With r2SCAN+rVV10, we obtain for Li2ZnGe [F-43m, #216] a unit cell dimension a of 6.076 Å. In experiments on Li2ZnGe (F-43m), a = 6.14 Å. With LDA, we obtain for Ca4GdO(BO3)3 [Cm, #8] a unit cell dimension a of 7.950 Å, a unit-cell edge length b of 15.735 Å, a lattice parameter c of 3.488 Å and an angle between the a and c axes of 101.18 deg. Experimentally, it has a = 8.105, b = 16.032, c = 3.56 Å (295 K, powder XRD, on the paper's own axes). With optB86b-vdW, we obtain for half-Heusler HfPdSn [F-43m, #216] a unit cell dimension a of 6.312 Å. Experimentally, HfPdSn (F-43m) has a = 6.299 Å (diffraction). Calculations on NaAsS2 [P2_1/c, #14] with r2SCAN+D4 yield a unit cell dimension a of 5.796 Å, a unit-cell edge length b of 11.367 Å, a lattice parameter c of 5.575 Å and an angle between the a and c axes of 91.69 deg. With r2SCAN+D3, we obtain for chalcopyrite AgAlSe2 a unit cell dimension a of 5.972 Å and a lattice parameter c of 10.854 Å. Experimentally, AgAlSe2 (I-42d) has a = 5.956, c = 10.75 Å (chalcopyrite). Calculations on CdSc2S4 thiospinel with BLYP yield a unit cell dimension a of 10.984 Å. When it is measured, a = 10.733 Å (spinel). With rev-vdW-DF2, we obtain for Rb3Ti3O(PO4)3(P2O7) [Pca2_1, #29] a unit cell dimension a of 18.359 Å, a unit-cell edge length b of 6.339 Å and a lattice parameter c of 14.859 Å. As measured, it has a = 18.297, b = 6.304, c = 14.794 Å (orthorhombic, single crystal, 296.15 K, single-crystal XRD, on the paper's own axes). Calculations on cerussite (PbCO3) [Pnma] with r2SCAN0 yield a unit cell dimension a of 6.083 Å, a unit-cell edge length b of 5.164 Å and a lattice parameter c of 8.501 Å. Experimentally, PbCO3 (Pnma) has a = 6.147, b = 5.183, c = 8.499 Å (diffraction, on the paper's own axes). Calculations on CrP4 [C2/c, #15] with revPBE+D3 yield a unit cell dimension a of 5.109 Å, a unit-cell edge length b of 10.552 Å, a lattice parameter c of 5.538 Å and an angle between the a and c axes of 109.90 deg. In the lab, it shows a = 5.192, b = 10.761, c = 5.77 Å (powder X-ray diffraction, on the paper's own axes). With r2SCAN+D4, we obtain for full-Heusler Fe2MnSi a unit cell dimension a of 5.554 Å. When it is measured, a = 5.59 Å (diffraction). Calculations on orthorhombic Fe7C3 [Pnma, #62] with r2SCAN+D3 yield a unit cell dimension a of 4.484 Å, a unit-cell edge length b of 6.834 Å and a lattice parameter c of 11.773 Å. When Fe7C3 (Pnma) is measured, a = 4.537, b = 6.892, c = 11.913 Å (diffraction, on the paper's own axes). With rVV10, we obtain for YSi2 [P6/mmm, #191] a unit cell dimension a of 4.121 Å and a lattice parameter c of 3.975 Å. When it is measured, a = 3.83, c = 4.14 Å (diffraction).